rVV10 run on Pt3S4Te2 in C2/m finished: theoretical Eg = 0.0 eV
ωB97X run on Cu2 S2 Se2 Sn1 Zn1 in #5 finished: theoretical Eg = 5.4 eV
LC-ωPBE run on Bi1 Cu2 La1 O2 Se2 in #99 finished: theoretical Eg = 5.5 eV
MS0 run on Ca2LaAlN in P4/mmm, on the lattice of Ca2LaInN finished: theoretical Eg = 0.0 eV
hybrid DFT (HSE06) run on LuIr in P63/mmc finished: theoretical Eg = 0.0 eV
PBE0 run on lanthanum oxysulfide (La₂O₂S) in #58 finished: theoretical Eg = 4.6 eV
mBEEF run on B1 F1 Se1 in #38, in the unit cell of BSF finished: theoretical Eg = 2.6 eV
vdW-DF-C09 run on Cd3 Se2 Te1 in #119 finished: theoretical Eg = 0.5 eV
HSEsol run on Al2 As1 Na6 P3 in #8 finished: theoretical Eg = 2.0 eV
rev-vdW-DF2 run on Ge2 N4 Sn1 in #74, under biaxial strain of +1.5% in the (010) plane finished: theoretical Eg = 0.8 eV
hybrid DFT (HSE06) run on Cs2K3ClI4 in Immm finished: theoretical Eg = 4.8 eV
HSE06+D3(BJ) run on lutetium sulfide (Lu₂S₃) in #62, in the unit cell of Sb₂S₃ finished: theoretical Eg = 2.2 eV [lab value: unstrained Lu2S3 (R-3c): band gap 3.2 eV]
optB88-vdW run on Ga4 P4 S1 Zn1 in #160, +1.5% (11-20) biaxial strain, out-of-plane dimension fixed finished: theoretical Eg = 1.4 eV
MVS run on Ca2 Sn1 Te3 in #164 finished: theoretical Eg = 1.6 eV
GW (G₀W₀@r2SCAN) run on Al4S4BrClI2 in P1 finished: theoretical Eg = 4.1 eV
RS-DDH run on Ba2 Hf1 O6 Pt1 in #225 finished: theoretical Eg = 3.6 eV